Simulation summary

In experiments on Si0.5Ge0.5 (diamond-type random alloy, Fd-3m), the highest zone-centre phonon is 490 cm⁻¹ (film, 300 K, Raman scattering). SiGe in #69 (external pressure of 2 GPa) was studied in GFN1-xTB (tight binding) (remark: without LO-TO splitting), where its highest zone-center phonon frequency equals 466 cm⁻¹.
Within r2SCAN+D3(BJ), NbO2F (niobium dioxyfluoride) in #9 is found to have a highest zone-centre vibration of the computed cell of 997.2 cm⁻¹.